DFT results

compound  space group  system  measured  method  remark  atomic volume [Å³ per atom]
Li3InN2  I41/amd, #141  -  -  PET-OMat-S+D3(BJ) (machine-learned potential)  -  11.1
SnSSe  P2/m, #10  -  -  optB88-vdW  -  25.2
FeNiP2Br2  Pm, #6  -  -  r2SCAN  doubtful: it relaxed to a cell whose proportions differ from the given one's by over 8%  18.2
rock-salt LaP  Fm-3m, #225  +3% biaxial strain in the (001) plane  unstrained LaP (Fm-3m): volume 27.18 Å³/atom (diffraction)  PBE  -  29.1
Li2TaNbO6  R3, #146  -  -  PET-OMat-S (machine-learned potential)  -  10.9
CoAu2Cu  C2/m  -  -  RPBE  -  15.6
SrZrN2  P4/nmm, #129  at 20 GPa  -  PET-MAD-S 1.6 (machine-learned potential)  -  14.8
HfNbN2  R-3m, #166  -  -  PBE  -  11.2
tetragonal NaAlH4  -  -  volume 11.92 Å³/atom (diffraction)  PBE+D3(BJ)  -  10.8
theta-TaN  P-6m2, #187  +1.2% uniaxial strain along [0001]  unstrained TaN (P-6m2): volume 10.78 Å³/atom (diffraction)  PBEsol  -  10.7
W3AlC2  P63/mmc, #194  -1.6% uniaxial strain along [0001]  -  PET-OMAD-S (machine-learned potential)  -  12.1
RhCo  P3m1, #156  -1.2% biaxial strain in the (0001) plane  -  PBEsol  -  11.9
In3GaO6  R3  -  -  CHGNet 0.3.0 (machine-learned potential)  -  12.4
NaLiZnS2  I-4m2, #119  -  -  PBEsol  -  18.3
Ru2PtCuAl  I4mm, #107  -  -  PBEsol  -  13.2
In4PAs3  P-43m, #215  -  -  PET-OMAD-S (machine-learned potential)  -  27.5